Calculated properties

With PBE, we obtain for tetragonal HfVGe [I4/mmm, tetragonal] a lattice constant a of 3.723 angstrom, a length of lattice vector c of 14.42 angstrom, a mass density of 10.04 g cm⁻³, a ⟨dNN⟩ of 2.656 angstrom and a smallest interatomic separation of 2.622 angstrom. In the lab, it shows a = 3.725, c = 14.346 Å (powder X-ray diffraction).
Calculations on rhombohedral KRb2Au3Sb2 [R-3m, rhombohedral] with PET-MAD-S 1.6 (machine-learned potential) yield a K0 of 22 GPa.
Calculations on a (100) slab of tetragonal InGaAl2N4 [I-4, tetragonal] (11.3 Å film) with PBEsol yield an ionisation energy of 4.92 eV.
With PBEsol, we obtain for a (0001) slab of β-Ge3N4 [P63/m, hexagonal] (7.8 Å film) a conduction band minimum below the vacuum level of 5.39 eV.
Calculations on neutral V_Ca in triclinic CaZn2P2 [P-1, triclinic] (under +1.5% of biaxial strain in the (10-10) plane, 30-atom cell) with PBEsol yield an average outward displacement of the defect's nearest neighbors of 0.005 angstrom and a maximum displacement of a host atom from its unrelaxed position of 0.084 angstrom.
With bond-order (force field), we obtain for cubic Cd4Te3Se [P-43m, cubic] an elastic Debye temperature θD of 181.8 K.
With LDA, we obtain for a sheet of In3GaSe3S [Pm] (1 layer) a theoretical energy gap of 1.58 eV.
Calculations on K_Ba in hexagonal BaAgBi [P63/mmc, hexagonal] (1 in 8) with PET-OMAD-S+D3(BJ) (machine-learned potential) yield a ΔE_sub of 1.51 eV.
With rev-vdW-DF2, we obtain for NiAs-type VP [P63/mmc] a near-Fermi-level density of states (DOS, window half-width ≈ 0.2 eV) of 0.608 states/eV per atom.
With r²SCAN, we obtain for a (10-10) slab of trigonal SnGe [P-3m1, trigonal] (11.1 Å film, hydrogen-capped) a work function of 4.33 eV.
With HSE06, we obtain for Mo_V in monoclinic CaV2O6 [C2/m, monoclinic] (25% Mo) a theoretical widest gap in the density of states around EF of 3.255 eV, a theoretical HOMO-LUMO energy gap ΔEHL of 0.854 eV, a total spin magnetic moment of the cell of 1 μ_B and a highest spin moment of any atom of 0.662 μ_B.
Calculations on a (100) slab of orthorhombic In2AlP2As [Imm2, orthorhombic] (4.2 Å film) with r²SCAN yield a conduction band minimum below the vacuum level of 3.55 eV.